HfMoSe3Te (space group P3m1) was studied in optB88-vdW, where its average volume per atom equals 24.8 Å³ per atom.
trigonal In3P2As (space group P3m1) (-2% equibiaxial strain in (0001)) was studied in PBE0, where its calculated lowest direct band-gap energy E_dir equals 1.802 eV.
Within PBEsol, monoclinic PbZn2N2 (space group P2/m) is found to have an average volume per atom of 14.4 Å³ per atom.
CaLa2Ti (space group P-3m1) was studied in optB88-vdW, where its average volume per atom equals 33.1 Å³ per atom.
Within BLYP, tetragonal Sr2TiNbO6 (space group I4/m) is found to have an average volume per atom of 13.2 Å³ per atom.
Within PBEsol, cubic TlPbBr3 (space group Pm-3m) is found to have a mass density of 5.473 g/cm3, an average nearest-neighbor distance of 3.154 angstrom, a lattice constant a of 5.825 angstrom and an average distance from the Tl site to its 12 nearest neighbors of 4.119 angstrom.
Within PET-OMat-S (machine-learned potential), Sr2TiRuO6 (space group P4/mmm) (-2.4% biaxial strain in the (100) plane) is found to have an E_strain of 15.22 meV atom⁻¹ and a mean in-plane stress σ∥ (positive = tensile) of -8.646 GPa.
Within PW91, monoclinic AuIn3 (space group C2/m) (-2.25% equibiaxial strain in (001)) is found to have a calculated band gap Eg of 0.00 eV.
tetragonal ordered InAs0.25Sb0.75 (space group P-4m2) (at 3 GPa) was studied in PET-OMAD-S (machine-learned potential), where its frequency of the lowest Γ-point optical mode (negative values denote imaginary frequencies) equals 29.94 cm⁻¹.
Within PBEsol, rhombohedral ZrTaC2 (space group R-3m) is found to have a D(E) averaged from about 0.2 eV below to about 0.2 eV above EF of 0.284 states/eV per atom and a mean Fermi speed of 7.244 10⁵ m/s.
Within GW (G0W0@PBE), rhombohedral PbMgSeTe (space group R3m) is found to have a calculated band gap Eg of 0.91 eV.
orthorhombic W2TeMoO12 (space group Pmmm) (at 1.5 GPa) was studied in LDA (remark: doubtful: the gap is so narrow that the bands may be crossed or inverted), where its calculated lowest direct band-gap energy E_dir equals 0.258 eV.
cubic ordered Mg0.75Zn0.25O (space group Pm-3m) (at 15 GPa) was studied in PBEsol, where its frequency of the lowest Γ-point optical mode (negative values denote imaginary frequencies) equals 194.2 cm⁻¹ and its average ε∞ equals 3.575.
Within PBE, matlockite-type BaFCl is found to have a c13 of 32.30 GPa, a c33 of 57.79 GPa, a c44 of 18.11 GPa, a νH of 0.308, a speed of sound (longitudinal, polycrystalline) of 3.829 km s⁻¹ and a shear sound speed (polycrystalline) of 2.018 km s⁻¹. When it is measured, the C13 is 31.9 GPa (sound velocities), the C33 is 65.6 GPa (sound velocities) and the C44 is 20.4 GPa (sound velocities).
Within PBE+D3(BJ)+SOC, sphalerite ZnSe (-4.5% (001) biaxial strain, out-of-plane dimension fixed) is found to have a calculated band gap Eg of 1.32 eV. When unstrained ZnSe (F-43m) is measured, the band gap is 2.8 eV (0 K).
SnSi2S6 (space group C2) was studied in PBE (remark: without LO-TO splitting), where its highest optical phonon frequency at Γ equals 522 cm⁻¹.